First-principles data

RhPtSBr5 (P-1) | r²SCAN+rVV10 | theoretical density 6.02 g cm⁻³
Ca2MgIn3 (P3m1) | GGA-PBEsol | net magnetization 0.00 Bohr magnetons per atom
Be4Na2O5 (Cm) | r2SCAN meta-GGA | net magnetization 0.00 Bohr magnetons per atom
potassium tetrathioantimonate (R3c) | r2SCAN meta-GGA | theoretical density 2.60 g cm⁻³ | formation energy with respect to competing phases -42 meV atom⁻¹ | cohesive energy per atom 3.19 eV per atom
BeKP (P63/mmc) | DD-RSH-CAM | calculated lowest direct band-to-band transition energy minus band gap in DD-RSH-CAM 0.08 eV
GeAsTe (P-3m1) | vdW-DF3-opt2 | calculated VBM–CBM gap 0.00 eV
sodium magnesium orthophosphate (I-4) | r2SCAN meta-GGA | mean atomic volume 13.8 Å3/atom; vs experiment: NaMgPO4 (P212121): volume = 10.93 Å³/atom (293 K, diffraction)
Pb2(CO3)Cl2 (P4/mbm) | r²SCAN+rVV10 | formation enthalpy -1.52 eV per atom
sodium tetrahydridoborate (P42/nmc) | r²SCAN+rVV10 | mean atomic volume 8.7 Å3/atom
InCdMgLi (F-43m) | r2SCAN meta-GGA | theoretical density 5.30 g cm⁻³ | formation energy with respect to competing phases 55 meV atom⁻¹ | cohesive energy per atom 1.88 eV per atom | total density of states (TDOS) at E_F 0.22 per eV per atom
CdBa2Si2 (Immm) | r²SCAN+rVV10 | formation enthalpy -0.32 eV per atom
antifluorite Rb2Se (Fm-3m) | HSE06 hybrid DFT | calculated direct gap E_g^dir 3.06 eV